DFT results

## tetragonal GaPRu2 in P4/mmm
r2SCAN results
phonon resistivity ρph perpendicular to c at T = 300 K: 6.366 μΩ·cm
phonon contribution to the c-axis resistivity at 300 K: 9.783 μΩ·cm
e-ph coupling constant: 0.270
conduction-electron mean free path at 300 K: 19.37 nm

## tetragonal Cd3Rh4Ti in P4/mmm
WC results
density of electronic states g(E) within roughly 0.2 eV on either side of the Fermi level: 0.463 states/eV per atom

## W2N in P63/mmc, +4.5% biaxial strain in the (10-10) plane, other dimensions held
PET-MAD-S 1.6 (machine-learned potential) results
remark: without LO-TO splitting
top zone-centre optical mode: 471 cm⁻¹

## Zr3S2Se4 in P-3m1, +1% biaxial strain in the (0001) plane
rVV10+SOC results
strain-induced change in total energy: 2.053 meV atom⁻¹
half-trace of the in-plane stress tensor (compression negative): 1.293 GPa

## orthorhombic MgPdSn2Sr in F222
r2SCAN results
lattice constant a: 6.440 Å
b-axis length: 6.441 Å
c: 12.07 Å
calculated density: 6.045 g/cm³
mean NN distance: 2.927 Å
average distance from Sn to its 5 nearest neighbors: 2.793 Å

## Y3ZnAl2 in P4/mmm
r2SCAN results
ρ × λ parallel to the c axis: 31.39 10⁻¹⁶ Ω m²

## tetragonal Ge2HfO8Zr in I-4
PBEsol results
extraordinary minus ordinary refractive index: -0.063

## NaRhTe2 in P-3m1
HSE06 results
calculated Eg (direct): 1.137 eV

## RaGa2H6 in R3m
r2SCAN+SOC results
calculated bandgap energy: 3.11 eV

## tetragonal Na3Se4Ta in I-42m
r2SCAN results
conduction-band effective mass: 1.08 m0

## Nb5W in Cmmm
PBEsol+DMFT results
largest local d moment surviving at long times in the paramagnet: 0.145 Bohr magnetons
instantaneous d-shell moment (maximum over sites): 1.740 Bohr magnetons
quasiparticle mass enhancement factor m*/mb: 1.098

## monoclinic CGe7 in Pm
r2SCAN results
remark: without LO-TO splitting
top zone-centre optical mode: 604 cm⁻¹

## tetragonal Au2InPd in I-4m2
PET-OMAD-S (machine-learned potential) results
remark: without LO-TO splitting
top zone-centre optical mode: 159 cm⁻¹

## YSc3In2N6 in P3m1, +4.5% biaxial strain in the (10-10) plane, other dimensions held
r2SCAN results
lowest optical phonon frequency at Γ (imaginary shown as negative): 53.33 cm⁻¹

## tetragonal CuMnZn6 in P4/mmm, (001)-plane biaxial strain: +1%
mTASK results
density of electronic states g(E) within roughly 0.2 eV on either side of the Fermi level: 0.221 states/eV per atom
spin polarization ratio near the Fermi energy: -18.85 %
maximum site-projected spin moment: 4.068 Bohr magnetons

## monoclinic MoSSe in P21/m, lattice parameters set to ZrSSe values
HSE06 results
calculated bandgap energy: 0.00 eV
observed: MoSSe (Janus 1H monolayer, P3m1): optical gap 1.75 eV (monolayer, 77 K, photoluminescence)

## CrC2 in P6/mmm, on the lattice of CrB2
r2SCAN+SOC results
total magnetic moment per atom: 0.85 μ_B/atom

## hexagonal Rh5W in P-62m
PBEsol results
density of electronic states g(E) within roughly 0.2 eV on either side of the Fermi level: 1.081 states/eV per atom
G_Hill: 141.3 GPa
E_Hill: 368.2 GPa
elastic constant C11: 515.5 GPa
elastic constant C12: 210.9 GPa
elastic constant C13: 193.6 GPa

## SrAuP in Cmcm
HSE06 results
mean atomic volume: 23.1 Å³/atom

## tetragonal Ba2Mg2OP2 in I4/mmm
mBEEF results
remark: doubtful
harmonic mean of the directional hole effective masses: 0.874 m0

## monoclinic Na3S3SeTa in Cm
PBEsol results
heat of formation: -1.04 eV per atom

## MgPbCdZnTe4 in P2/m, on the lattice of MgPbCdSnTe4
B3PW91 results
calculated bandgap energy: 0.88 eV

## orthorhombic BPdPt2 in Imma
r2SCAN results
calculated bandgap energy: 0.00 eV

## rhombohedral GaN4Sc3 in R-3m
HSE06 results
calculated Eg (direct): 2.716 eV

## orthorhombic C2Ge3Si4Sn in Imm2
rMS-RPBEl results
density of electronic states g(E) within roughly 0.2 eV on either side of the Fermi level: 0.138 states/eV per atom

## tetragonal Ga4LaPt3 in P4/mmm
r2SCAN results
calculated bandgap energy: 0.00 eV

## orthorhombic LaWN3 (lanthanum tungsten nitride) in Pmc21
HSE06 results
calculated Eg (direct): 1.943 eV
observed: LaWN3 (R3c): smallest direct gap 2.2 eV (powder)

## monoclinic SSeTe2Ti2 in Pm, lattice parameters set to Hf2SSeTe2 values
r2SCAN+D3(BJ) results
lowest optical phonon frequency at Γ (imaginary shown as negative): 85.42 cm⁻¹

## monoclinic Cs2S3SeSn2Sr in Cm
PET-MAD-S 1.6 (machine-learned potential) results
S-wave velocity of the polycrystalline material: 1.567 km s⁻¹
Debye temperature from elastic constants: 161.6 K

## trigonal F6KLaPb in P3
r2SCAN results
calculated density: 5.931 g/cm³
mean NN distance: 2.485 Å
lattice constant a: 6.517 Å
c: 3.800 Å
mean distance d_avg of the 9 nearest atoms from the K site: 2.789 Å

## BiGaSeO6 in P312, on the lattice of BiGaTeO6
optB86b-vdW results
calculated bandgap energy: 1.32 eV

## triclinic CuNb2OS5 in P1
HSE12s results
calculated bandgap energy: 0.00 eV